DFT results

Within DFT-LDA, a two-dimensional crystal of TiSSe [P-3m1] (2-layer-thick film) is found to have a theoretical band gap of 0.25 eV.

CdAlInTe4 [I-4] was studied in PBE0, where its theoretical band gap equals 2.52 eV.

The (111) surface of AuCu3-type YSn3 [Pm-3m] (5.4 Å film) was studied in DFT (r2SCAN), where its theoretical band gap equals 0.00 eV.

Within r2SCAN+D3(BJ), Nb2W2S5Te2Se [Pm] is found to have a theoretical band gap of 0.00 eV.

Within DFT (PBE), a slab cut parallel to the (010) plane of Ga2AlAsSb2 (~9 Å slab cut parallel to the {100} planes of the tetragonal parent structure) is found to have a theoretical band gap of 0.74 eV.

Within DFT (PBEsol), a (110) slab of sphalerite (ZnS) (film thickness 13.3 Å) is found to have a theoretical band gap of 2.31 eV. As measured, ZnS (sphalerite, F-43m) has a band gap of 3.8 eV (p-type).

ordered Al1.5Ga0.5O3 [Cm] was studied in GLLB-SC, where its theoretical band gap equals 6.52 eV. In experiments on Al1.5Ga0.5O3 (alloy, R-3c), the band gap is 7.88 eV (film, XPS energy-loss onset).

LuOF [R-3m] was studied in LAK, where its theoretical band gap equals 5.77 eV.

BiAsN2F2 [C2/c] was studied in HSE06@PBE, where its theoretical band gap equals 3.13 eV.

Within PBE+D3, the (110) surface of H4NBr [P-43m] (11.2 Å film) is found to have a theoretical band gap of 4.01 eV.

A two-dimensional crystal of ordered AlSe0.5S0.5 [R3m] (2-layer-thick film) was studied in HSE06@PBE, where its theoretical band gap equals 2.45 eV.

Within DFT (PBEsol), AlSc2InN4 [P2/m] is found to have a theoretical band gap of 1.35 eV.

Within PBE0@PBE, a two-dimensional crystal of BN [P-6m2] (1-layer) is found to have a theoretical band gap of 6.33 eV. Measurements on BN (P-6m2) find an optical gap of 6.15 eV (nanostructure, 1 layer, 4 K, deep-UV reflectance contrast).

Within PBEsol0, ordered ZnTe0.75S0.25 [P-43m] is found to have a theoretical band gap of 2.45 eV.

Within DFT (PBE), a (100) slab of Ca2MgPtPd [Imm2] (film thickness 6.5 Å) is found to have a theoretical band gap of 0.00 eV.

Cs2PdHgI6 [I4/mmm] was studied in revTPSS, where its theoretical band gap equals 1.08 eV.

Within HSE06@PBE, a two-dimensional crystal of BiSb3Se4Te2 [Pm] (1-layer) is found to have a theoretical band gap of 1.36 eV.

Mg2Ti3O8 [C2/m] was studied in DFT (PBEsol), where its theoretical band gap equals 2.45 eV.

Within HSE06@PBE, a slab cut parallel to the (0001) plane of Ga2O3 (with a thickness of about 9 Å) is found to have a theoretical band gap of 4.63 eV.

alpha-PbO was studied in rev-vdW-DF2, where its theoretical band gap equals 1.31 eV. In the lab, it shows a band gap of 1.9 eV (tetragonal, indirect).

Within HSE06@PBE, ordered Sn0.5Ge0.5BrI [P2/m] is found to have a theoretical band gap of 2.29 eV.

A two-dimensional crystal of ordered In0.5Ga0.5Se0.5Te0.5 [R3m] (3-layer-thick film) was studied in HSE06@PBE, where its theoretical band gap equals 0.72 eV.

Mg3AsSb [Pmm2] was studied in hybrid DFT (HSE06), where its theoretical band gap equals 1.03 eV.

Zn2TeSe [Cm] was studied in DFT (PBEsol), where its theoretical band gap equals 1.00 eV. Experiment gives ZnSe0.5Te0.5 (alloy, F-43m) a band gap of 2.12 eV.